Calculated properties

hexagonal Ba₃Ir₂MnO₉ (P6₃/mmc)
functional: r2SCAN
net magnetization: 0.46 μB per atom

cubic CoAg (Pm3̄m)
functional: WC
net magnetization: 0.81 μB per atom

orthorhombic Fe₂VO₅ (Cmcm)
functional: PBE+U
net magnetization: 0.00 μB per atom

AsFeNi2O6 (R3)
functional: PBE
net magnetization: 0.50 μB per atom

monoclinic FeMoPSb (Pm)
functional: revPBE
net magnetization: 0.27 μB per atom

trigonal VSnS₄ (P3̄m1)
functional: PBE
net magnetization: 0.17 μB per atom

tetragonal Mn₂CoPd (P4/mmm), -2% uniaxial strain along [001]
functional: LDA
net magnetization: 2.22 μB per atom

orthorhombic PdFeCoNi (Pmmm)
functional: WC
net magnetization: 1.42 μB per atom
expt.: Fe0.25Co0.25Ni0.25Pd0.25 (alloy, Fm-3m): saturation moment per atom 1.458 μB (50 K, isothermal magnetization curve)